Calculated properties

With r2SCAN, we obtain for beta-magnesium sulfate a cell volume per atom of 11.4 A^3/atom. In experiments on it, the volume is 11.35 Å³/atom (293 K, diffraction).

With the study of a defect (r²SCAN, against HSE06's band edges), we obtain for O vacancy in MgAl2O4 spinel (space group Fd-3m) an E_form (mid-gap Fermi level, growth conditions favoring the defect) of 1.03 eV.

With r2SCAN, we obtain for HfSi (space group Cmcm) a rigidity modulus of 102 GPa and a Young's modulus E of 254 GPa.

Calculations on WC-type molybdenum monocarbide with r2SCAN yield a mass density of 8.67 g cm⁻³, a signed distance to the hull of all other phases (positive above) of -59 meV/atom, an E_coh per atom of 6.78 eV/atom and an electronic DOS g(E_F) of 0.19 per eV per atom. Measurements on it find a density of 8.774 g/cm³ (WC type, 298 K, theoretical, from lattice constants).

Calculations on K2ZnTe2 (space group Ibam) with an optimally tuned hybrid (PBE-based) yield a tuned amount of Fock exchange in the short range of 40.5 % and a quadratic spread of the Wannier function used to tune the functional of 3.01 Å².

With HSE06, we obtain for KBa4Sb3O (space group I4/mcm) a computed minimum direct band gap of 1.70 eV.

With the study of a defect (r²SCAN, against HSE06's band edges), we obtain for interstitial Li in ordered Ba0.25Sr0.75TiO3 (space group I4mm) an E_form (mid-gap Fermi level, growth conditions favoring the defect) of -0.44 eV and an energy to form the interstitial from its elemental reservoir at a mid-gap Fermi level of -0.87 eV.

Calculations on calcium tantalum oxynitride (CaTaO2N) (space group Pmc21) with r²SCAN (on a learned potential's structures, which DFT didn't relax again where its forces were small, with any size correction from that potential's own relaxations) yield an E_m(V_O) along the lowest-barrier path of 0.52 eV.

With r2SCAN, we obtain for the N self-interstitial in MgZr2N (space group R-3m) a N–host binding energy for a single guest atom of 2.53 eV, a relaxation volume of one N interstitial of -3.8 Å3 and a M_tot(host cell + one N atom) − M_tot(host cell) of 0.00 μ_B.

With r²SCAN+rVV10, we obtain for Ca3Se2Cl2 (space group R-3m) a cell volume per atom of 26.3 A^3/atom.

With HSE06, we obtain for chalcopyrite MgSnP2 a computed minimum direct band gap of 2.15 eV and a computed E_gap with SO coupling of 2.13 eV.

Calculations on Cs3GaO3 (space group P21/c) with an optimally tuned hybrid (PBE-based, with a spin-orbit correction) yield a min. direct gap minus E_g (optimally tuned hybrid DFT) of 0.01 eV.